First-principles data

PBE predicts that tetragonal nickel oxide (NiO) [P4₂/mmc] (+2% axial strain along [100] at fixed cross-section) has an E_strained − E_unstrained of 3.317 meV/atom and a uniaxial stress σ (positive in tension) of 5.155 GPa. MACE-MPA-0 (machine-learned potential) gives trigonal Cd₅HgTe₆ [P3m1] (remark: without LO-TO splitting) a top zone-centre optical mode of 145 cm-1. SevenNet-l3i5 (machine-learned potential) gives orthorhombic Ba₂SnTiO₆ [Pmm2] (remark: without LO-TO splitting) a top zone-centre optical mode of 653 cm-1. r2SCAN gives α-aluminum fluoride [R3̄c] a V/N of 10.7 Å³ per atom. Experimentally, it has a volume of 10.92 Å³/atom (diffraction). PBE gives rhombohedral InGa₂AlO₆ [R3] (+2% (0001) biaxial strain) a unit cell dimension a of 5.246 Å, a lattice parameter c of 13.47 Å, a theoretical density of 5.856 g/cm3, a mean nearest-neighbour (NN) spacing of 1.974 Å, a d_min(Ga–first shell) of 1.970 Å and a maximum first-shell bond length around gallium of 2.157 Å. PBE predicts that orthorhombic CdZnSSe [Pmm2] (+1% (010) biaxial strain) (remark: without LO-TO splitting) has a top zone-centre optical mode of 251 cm-1. MS2 predicts that CuAl2-type chromium diantimonide [I4/mcm] (spins antiparallel between neighbouring (110) planes) has a DOS near EF (about ±0.4 eV) of 0.551 states/eV per atom and a largest atomic spin magnetic moment of 3.004 μB. Experimentally, CrSb2 (orthorhombic marcasite, Pnnm) has an ordered moment of 1.9 μB (for Cr, neutron diffraction). HSE06 gives tetragonal RbLiSr₂Cl₆ [P4/mmm] (at 3 GPa) a theoretical smallest direct gap of 5.553 eV. r2SCAN gives Ag2InSb [I4/mmm] (at 4 GPa) a DOS near EF (about ±0.2 eV) of 0.297 states/eV per atom and a mean Fermi speed of 12.06 10⁵ m/s. PBE predicts that tetragonal BaNi2As2 [I4/mmm] (-2% uniaxial strain along [001]) has a unit cell dimension a of 4.186 Å, a lattice parameter c of 11.62 Å, a theoretical density of 6.600 g/cm3, a mean nearest-neighbour (NN) spacing of 2.588 Å, a d_min(As–first shell) of 2.369 Å and a maximum first-shell bond length around arsenic of 2.369 Å. Experiment gives unstrained BaNi2As2 (ThCr2Si2 type, I4/mmm) a = 4.136, c = 11.66 Å (single crystal, 200 K, single-crystal neutron diffraction). PBE predicts that monoclinic Sc₂In₃AlN₆ [Cm] (-3.6% biaxial strain in (001), no Poisson relaxation) has a mean nearest-neighbour (NN) spacing of 2.160 Å, a d_min(Sc–first shell) of 2.149 Å and a maximum first-shell bond length around scandium of 2.296 Å. PBE+SOC predicts that orthorhombic PdCuSn₈ [C222] has a DOS near EF (about ±0.2 eV) of 0.409 states/eV per atom.